Li₃S₃TaTe [R3m] | SevenNet-0 (machine-learned potential) | mean atomic volume 30.3 A^3/atom
TaNiSi [F-43m] | r2SCAN | lowest optical-branch frequency at the BZ center (negative for an imaginary mode) 237.5 1/cm
Co2AlSi [P4/mmm] | HSE06 | bulk modulus K 208 GPa
CsHI₂ [I4/mcm] | PBEsol+D3(BJ) | mean atomic volume 37.7 A^3/atom
Ru₅Si₄Ta [P4/mmm], (110) biaxial strain, ε = +1.5% | SevenNet-0 (machine-learned potential) | energy relative to the unstrained structure 4.906 meV per atom | mean in-plane stress (negative in compression) 3.781 GPa
AlCu₂Ta [P4/mmm] | HSE06 | elastic stiffness c44 122.2 GPa | Voigt-Reuss-Hill Poisson ratio ν_VRH 0.288 | speed of sound (longitudinal, polycrystalline) 5.071 km/s | isotropic aggregate V_S 2.767 km/s | elastic Debye temperature θ_D 381.4 K
Au₅Sr [P6/mmm] | r2SCAN | calculated density 13.92 g cm⁻³ | average nearest-neighbor distance 2.898 Å | a-axis lattice constant 5.664 Å | unit cell dimension c 4.605 Å | average distance from the Au site to its first coordination shell 2.827 Å [expt.: a = 5.627, c = 4.616 Å (diffraction)]
Cu₂HgIr [P4/mmm] | HSE06 | mean atomic volume 14.4 A^3/atom
B₂NP [P4̄m2], at 4 GPa | MS2 | calculated lowest direct band-gap energy E_dir 0.791 eV
Cs2CaI4 [I4/mmm] | PET-MAD-S 1.6 (machine-learned potential) | elastic stiffness c44 3.11 GPa | Voigt-Reuss-Hill Poisson ratio ν_VRH 0.288 | speed of sound (longitudinal, polycrystalline) 2.232 km/s | isotropic aggregate V_S 1.219 km/s | elastic Debye temperature θ_D 108.6 K
BCTaV [P6̄m2] | r2SCAN | basal-plane resistivity scaling figure of merit (ρ_0λ) 21.83 10⁻¹⁶ Ω m² | ρλ figure of merit for c-axis transport 10.48 10⁻¹⁶ Ω m²
S₂TeZn₃ [P3m1] | PET-OMat-S+D3(BJ) (machine-learned potential) | Voigt–Reuss–Hill shear modulus 27.23 GPa | Hill-averaged Young's modulus 71.29 GPa | elastic stiffness c11 104.7 GPa | elastic stiffness c12 39.46 GPa | elastic stiffness c13 37.67 GPa | elastic stiffness c33 121.8 GPa